First-principles data

Q: What does GGA-PBE give for h-ScN?
A: The atomic volume is 13.5 Å³ per atom.
When ScN (Fm-3m) is measured, the volume is 10.94 Å³/atom (diffraction).